Simulation summary

* Ba₂IrNiO₆ (Fm-3m): r2SCAN meta-GGA (remark: doubtful: the cell isn't fully relaxed) shear modulus (Hill average) 72.22 GPa, Young's modulus (Hill average) 182.9 GPa, elastic constant C11 205.5 GPa, elastic constant C12 93.00 GPa, elastic constant C44 85.35 GPa, largest spin moment on one atom 1.734 μB
* Co₂Cu₃Ni₆Ru₄ (C2/m), under uniaxial strain of -1.5% in the [010] direction: PET-OMat-S (machine-learned potential) volume 11.8 Å³ per atom
* lead tetrafluoride (C2/c): DFT-LDA (remark: doubtful) hole mass (harmonic mean over directions) 2.643 m_e
* Pb₄Se₄SnTe (R3m): r²SCAN+rVV10 calculated smallest direct gap 0.451 eV [observed: Pb4Se4SnTe (alloy, Fm-3m): band gap = 0.14 eV (300 K, handbook value)]
* CsGaSe2 (C2/c): DFT-LDA mean electron effective mass 0.25 electron masses
* MgNi2O3 (C2/c): HSE06 hybrid DFT (remark: not the ground state) formation energy -1.96 eV per atom
* C₅H₅ClIAs (P2₁/m), at 3 GPa: DD-RSH-CAM calculated smallest direct gap 3.782 eV
* SrCaPb (Pnma), +2.4% shear strain between [010] and [001]: r²SCANh calculated smallest direct gap 0.936 eV
* δ-Al₃Ni₂, strained +1.5% in shear between [1-100] and [0001]: AM05 density of states within about 0.2 eV of the Fermi level 0.260 states/eV per atom, energy relative to the unstrained cell 0.866 meV/atom, shear stress 1.411 GPa
* AgBSe₂ (C2/c): r2SCAN meta-GGA mean electron effective mass 0.43 electron masses
* barium zirconium sulfide (I4/mcm): DFT (PBEsol) shear modulus (Hill average) 35.33 GPa, Young's modulus (Hill average) 91.74 GPa, elastic constant C11 112.7 GPa, elastic constant C12 46.39 GPa, elastic constant C13 53.29 GPa [observed: BaZrS3 (Pnma): Young's modulus = 84.2 GPa (single crystal, nanoindentation)]
* O₆Sb₂U (P-3m1): MS0 volume 13.2 Å³ per atom [observed: O6Sb2U (C2/m): volume = 14.96 Å³/atom (diffraction)]
* InMoO₄ (P-3m1): PET-OMat-S (machine-learned potential) bulk modulus 32 GPa
* O₈Pd₃ (R-3), lattice fixed to that of Ni₃O₈: HLE17 density of states within about 0.4 eV of the Fermi level 0.502 states/eV per atom
* MoNTa (P4/nmm), ε = +2% along [001], all other strain components zero: r2SCAN meta-GGA density of states within about 0.2 eV of the Fermi level 0.254 states/eV per atom, energy relative to the unstrained cell 7.305 meV/atom, uniaxial stress, positive in tension 9.568 GPa
* HgHfN2 (P3m1): PET-OMAD-S+D3(BJ) (machine-learned potential) volume 13.4 Å³ per atom
* As₄Ta₃W (Cc): DFT-LDA (remark: doubtful: it includes the strain energy of another functional's geometry) formation energy -0.37 eV per atom
* Cs2PdO2 (Immm): r2SCAN meta-GGA volume 20.5 Å³ per atom
* In2Al4As5Sb (P3m1), +0.5% biaxial strain in the (0001) plane: r²SCAN0 calculated band gap 2.08 eV
* C₁₄H₄Te₁₂ (P-1), at 3 GPa: r²SCAN+D3(BJ) volume 18.1 Å³ per atom
* PbZnSeTe (P3m1), on the lattice of PbCdSeTe: r2SCAN meta-GGA calculated smallest direct gap 1.248 eV
* BaO₈Sb₂Si (C2/m): SevenNet-0 (machine-learned potential) bulk modulus 52 GPa
* MgCd2Hg2Te5 (Cm): DFT (PBEsol) calculated smallest direct gap 0.331 eV
* MgMn₂NbO₆ (P1): HSE12 calculated band gap 3.52 eV
* INdO (P4/nmm), lattice fixed to that of NdOAt: rVV10 net magnetic moment 1.00 μB per atom
* ordered Sr₁.₅Ca₁.₅Pb₅ (C2): HSE12s density of states within about 0.4 eV of the Fermi level 0.410 states/eV per atom
* AlC₂Ta₂Zr₃ (P3m1): SCAN (remark: doubtful: it includes the strain energy of another functional's geometry) formation energy -0.53 eV per atom
* Al₂N₄ScY (I-4m2): RPA@r²SCAN formation energy -1.48 eV per atom
* Pd₄TaW (P4/mmm): PET-OMat-S (machine-learned potential) bulk modulus 188 GPa
* Al₂Bi₂Se₅ (P-3m1): r²SCAN+rVV10 volume 24.5 Å³ per atom
* GaAl3SbAs3 (P3m1), +1.2% biaxial strain in the (0001) plane: SCAN0 calculated band gap 1.39 eV
* AlCr₄CuSe₈ (F-43m), ε = +2% along [110], all other strain components zero: PET-OMat-S (machine-learned potential) energy relative to the unstrained cell 2.964 meV/atom, uniaxial stress, positive in tension 2.250 GPa